First-principles data

DFT (r2SCAN) run on monoclinic wolframite-type WCuO4, (010)-plane biaxial strain: +3%, cell clamped out of plane (remark: not the ground state; without LO-TO splitting) finished: highest zone-center phonon = 898 cm-1 [lab value: unstrained WCuO4 (P-1): highest zone-centre phonon = 906 cm⁻¹ (single crystal, Raman scattering)]
DFT (PBEsol) run on tetragonal calcium silver gallium germanide CaAg2GaGe [I4mm], lattice fixed to that of SrAg2GaGe (remark: without LO-TO splitting) finished: highest zone-center phonon = 220 cm-1
rVV10 run on hexagonal MoTe2, +3% shear deformation between [1-100] and [0001] (remark: without LO-TO splitting) finished: highest zone-center phonon = 271 cm-1 [lab value: unstrained MoTe2 (P63/mmc): highest zone-centre phonon = 290 cm⁻¹ (micro-Raman)]
DFT (PBEsol) run on cubic intermetallic MnGa12 [Im-3] (remark: without LO-TO splitting) finished: highest zone-center phonon = 205 cm-1
DFT (PBEsol) run on InGa4P3Sb2 [R3m], on the lattice of InGa4As3Sb2 (remark: without LO-TO splitting) finished: highest zone-center phonon = 329 cm-1
DFT (PBEsol) run on monoclinic NaAsTi2O6 [C2/m] (remark: without LO-TO splitting) finished: highest zone-center phonon = 805 cm-1
PET-OMat-S (machine-learned potential) run on tetragonal In2MgGeN4 [I-42m] (remark: without LO-TO splitting) finished: highest zone-center phonon = 650 cm-1
rVV10 run on 2H-WTe2 (remark: without LO-TO splitting) finished: highest zone-center phonon = 231 cm-1
DFT (r2SCAN) run on rhombohedral strontium gold phosphide Sr2AuP [R-3m] (remark: without LO-TO splitting) finished: highest zone-center phonon = 216 cm-1
DFT (PBEsol) run on tetragonal intermetallic CaPtAl3 [I4mm] (remark: without LO-TO splitting) finished: highest zone-center phonon = 350 cm-1
EAM (force field) run on tetragonal intermetallic MgZrAg [P4/nmm] (remark: doubtful: it relaxed to a cell whose proportions differ from the given one's by over 8%; without LO-TO splitting) finished: highest zone-center phonon = 255 cm-1
PET-OMAD-S (machine-learned potential) run on HfCuAl [Immm] (remark: without LO-TO splitting) finished: highest zone-center phonon = 377 cm-1
DFT (PBEsol) run on InAlO3 [R3m], at 12 GPa (remark: without LO-TO splitting) finished: highest zone-center phonon = 701 cm-1
HSEsol run on trigonal iron zinc germanide Fe2Zn2Ge [P-3m1] (remark: without LO-TO splitting) finished: highest zone-center phonon = 281 cm-1
MACE-MPA-0 (machine-learned potential) run on orthorhombic intermetallic LaYPdGa [Amm2] (remark: doubtful: it relaxed to a cell whose proportions differ from the given one's by over 8%; without LO-TO splitting) finished: highest zone-center phonon = 145 cm-1
DFT (PBEsol) run on FrAu3S2 [P-3m1] (remark: without LO-TO splitting) finished: highest zone-center phonon = 339 cm-1